Pb4Li3 (P4/mmm) by r2SCAN => E_f -0.24 eV/atom
SrSbH (P4/nmm) by r2SCAN+rVV10 => total magnetic moment per atom 0.00 μB per atom
HgBiI5 (P4/n) by r2SCAN+rVV10 => volume 41.6 Å3/atom
PbZr(AsO4)2 (I-4) by r2SCAN => mass density 6.69 g/cm3, decomposition energy ΔEd (compound minus competing phases) 85 meV atom⁻¹, cohesive energy 4.98 eV/atom
V2H (P42/nnm) by r2SCAN => volume 9.7 Å3/atom
HgNa (Pmma) by PBEsol => volume 24.0 Å3/atom [experiment: HgNa (Cmcm): volume 25.26 Å³/atom (diffraction)]
2H delafossite copper aluminum oxide by HSE06 => volume 10.0 Å3/atom [experiment: volume 9.99 Å³/atom (diffraction)]
Zr2Sc2OSe6 (P-1) by r2SCAN+rVV10 => calculated lowest direct bandgap 1.37 eV
Ga3Pd5 (Pbam) by a learned potential, Reuss's bound at 300 K, on a structure that the potential relaxed and DFT didn't => KR (300 K, MLIP) 160.2 GPa
RbCuTe (P63/mmc) by r2SCAN+rVV10 => volume 30.2 Å3/atom
Li2CuN (P6/mmm) by r2SCAN => total magnetic moment per atom 0.00 μB per atom
germanium monosulfide (R3m) by r2SCAN => optical permittivity ε_opt 6.32, lowest optic-mode frequency ω_opt,min 245 cm^-1, highest zone-centre vibrational frequency including the LO shift 387 cm^-1, largest principal refractive index 2.73, mean Born effective charge Z* of germanium 1.81 e [experiment: GeS (Pnma): electronic permittivity 14.8 (along c)]
Ni2YCaAs2 (P6_3/mmc) by r2SCAN => volume 18.8 Å3/atom
AuCs2 (I4/mmm) by phonons alone in r2SCAN, at 300 K => mean free path of conduction electrons at 300 K with the r2SCAN meta-GGA 12.9 nm
Ru2ScSi2 (P4/nmm) by r2SCAN => highest Γ-point phonon frequency without LO–TO splitting 457 cm^-1, lowest optic-mode frequency ω_opt,min -133 cm^-1
PdNa2F (R-3m) by r2SCAN => E_f -1.43 eV/atom
lithium borocarbide (P6_3/mmc) by r2SCAN+rVV10 => calculated Kane energy parameter of the lowest vertical band-to-band transition 7.79 eV
Cd2SrP2 (P-3m1) by r2SCAN+rVV10 => volume 23.6 Å3/atom
TiP (P63/mmc) by r2SCAN => E_f -1.31 eV/atom [experiment: formation enthalpy -282.8 kJ/mol (298 K, relative to red phosphorus)]
bismuth oxyselenide (I4/mmm) by r2SCAN => volume 18.6 Å3/atom [experiment: volume 18.49 Å³/atom (diffraction)]
Mg2SrAs2 (P-3m1) by the Wannier-Mott model (on r2SCAN's masses and permittivity) => exciton radius in the hydrogenic Wannier-Mott model 38.7 Å, Eb (Wannier-Mott) 0.025 eV
thallium bismuth sulfide (P6_3/mmc) by r2SCAN => E_f -0.49 eV/atom
NbSbS2 (R-3m), wavelength: 633, thickness: 10 by r2SCAN => chroma 6, fraction of incident solar radiation absorbed by a flat surface 32 %, visible light transmission (VLT) at 10 nm film thickness 32 %, hyperbolic bandwidth 0.00 eV, variation of reflectance R with polarisation at 633 nm 21 points
WTlKO4 (P-1) by r2SCAN => total magnetic moment per atom 0.00 μB per atom